Crystal, Space group, Case, Theory, Remark, Cell volume per atom [Å3/atom], experiment
rhombohedral SiCl3, R-3, under an applied pressure of 0.5 GPa, HSE06+D3, -, 29.1, -
tetragonal Li5PSe, P4/mmm, -, DFT (r2SCAN), -, 15.3, -
orthorhombic Ga2GeO5, Pnnm, -, DFT (r2SCAN), -, 12.4, -
tetragonal MnAg9Au2, P4/mmm, -, PET-OMat-S (machine-learned potential), -, 17.6, -
C5H5Br5, P21/c, at 4 GPa, rVV10, -, 13.7, "C5H5Br5 (P21/c) at ambient pressure: volume 16.50 Å³/atom (150 K, diffraction)"
tetragonal Cu2ZnHfS4, I-4, -, DFT (PBEsol), -, 19.2, -
orthorhombic Cu3SbTe4, Pmm2, Amm2 ordering, DFT (PBEsol), -, 27.3, -
monoclinic Co3NiAl2, Cm, -, hybrid DFT (HSE06), doubtful, 12.4, -
rhombohedral CoPtFe5, R3m, -, EAM (force field), -, 11.9, -
orthorhombic HfTi2N, Cmc21, -, DFT (r2SCAN), -, 14.9, -
tetragonal TaAs, I41md, uniaxial [100] strain of +2%, r2SCAN+D3(BJ)-ATM, -, 17.3, -
monoclinic CuAuBi2Te6, Cm, -, DFT (PBEsol), -, 32.4, -